Computed values

ordered PbZr0.5Ti0.5O3 (space group P4mm) by DFT-PBE (remark: doubtful: it includes the strain energy of another functional's geometry) -> E_form -2.4 eV per atom
GeSb2S4 (space group I-4m2) by DFT-r2SCAN (remark: doubtful: it includes the strain energy of another functional's geometry) -> E_form -0.2 eV per atom
ZrSi5N8 (space group Pm) by SevenNet-0 (machine-learned potential) -> E_form -1.1 eV per atom
nickel orthotitanate (space group Fd-3m) by WC (remark: doubtful: it includes the strain energy of another functional's geometry) -> E_form -1.8 eV per atom
GaInO3 (space group R3c) by MACE-MPA-0 (machine-learned potential) -> E_form -1.8 eV per atom
Bi4K2S7 (space group C2/c) by DFT-PBEsol -> E_form -0.6 eV per atom
Ca2RuCrO6 (space group P4/mmm) by PBE+U -> E_form -2.4 eV per atom
MnS (space group Cmc21) by PET-OMat-S (machine-learned potential) (remark: doubtful) -> E_form -0.5 eV per atom; vs measured: MnS (Fm-3m): formation enthalpy -214 kJ/mol (298 K, thermochemical tables)
In7PAs6 (space group R3) by r2SCAN+D3(BJ) -> E_form -0.4 eV per atom
3R-tungsten(IV) selenide (space group R3m) by DFT (LDA) (remark: doubtful: it includes the strain energy of another functional's geometry) -> E_form -0.5 eV per atom; vs measured: WSe2 (P63/mmc): formation enthalpy -185.3 kJ/mol (298 K)
β-dizinc pyrophosphate by MACE-MPA-0 (machine-learned potential) -> E_form -2.1 eV per atom; vs measured: Zn2P2O7 (C2/c): formation enthalpy -600 kcal/mol (single crystal, 298.15 K)
ZrMoSiGe (space group P4/mmm) by PET-OMAD-S (machine-learned potential) -> E_form -0.4 eV per atom
Zr2LaKO6 (space group Pmm2) by SevenNet-l3i5 (machine-learned potential) -> E_form -3.1 eV per atom
ordered WS1.5Se0.5 (space group Pmm2) by MACE-MPA-0+D3(BJ) (machine-learned potential) -> E_form -0.9 eV per atom
Al2InAs3 (space group C222) by DFT-PBEsol -> E_form -0.3 eV per atom
iron triiodide (space group P63/mcm) by rev-vdW-DF2 -> E_form -0.4 eV per atom
wurtzite magnesium monoxide by DFT-PBEsol -> E_form -2.7 eV per atom; vs measured: MgO (periclase, Fm-3m): formation enthalpy -143.84 kcal/mol
Pd2Ni2GeSi3 (space group Pm) by LAK (remark: doubtful: it includes the strain energy of another functional's geometry) -> E_form -0.3 eV per atom
ordered W0.625Mo0.375 (space group P2) by SevenNet-0 (machine-learned potential) -> E_form 0.0 eV per atom
NaNSe2 (space group Imm2) by DFT-PBE -> E_form 0.2 eV per atom
Bi2SeTe2, isolated sheet by MS2 -> E_form -0.2 eV per atom
melilite-type MgSr2Ge2O7 by PBEsol+D3 (remark: doubtful: it includes the strain energy of another functional's geometry) -> E_form -2.5 eV per atom
TaScSr2O6 (space group Pmm2) by DFT (LDA) (remark: doubtful) -> E_form -3.7 eV per atom
Sr2HfSnO6 (space group P4/mmm) by DFT-PBE -> E_form -2.8 eV per atom
CdIn2SiO6 (space group P-6m2) by DFT-PBEsol -> E_form -1.6 eV per atom
InBSb2 (space group R3m) by DFT-PBEsol -> E_form 0.4 eV per atom
zinc-blende lithium bromide by DFT-r2SCAN -> E_form -1.8 eV per atom; vs measured: LiBr (NaCl type, Fm-3m): formation enthalpy -83.9 kcal/mol (298 K)
CuSc2S3Se (space group P-6m2) by PBE+D3(BJ) -> E_form -1.3 eV per atom
Ga6P5As (space group C222) by SCAN (remark: doubtful: it includes the strain energy of another functional's geometry) -> E_form -0.4 eV per atom
BaPbHf2O6 (space group Cm) by DFT-r2SCAN (remark: doubtful) -> E_form -3.2 eV per atom
MoSeTe (space group P63mc) by rev-vdW-DF2 -> E_form -0.4 eV per atom
ordered SrZr0.5Ti0.5O3 (space group Amm2) by DFT-PBE (remark: doubtful: it includes the strain energy of another functional's geometry) -> E_form -3.2 eV per atom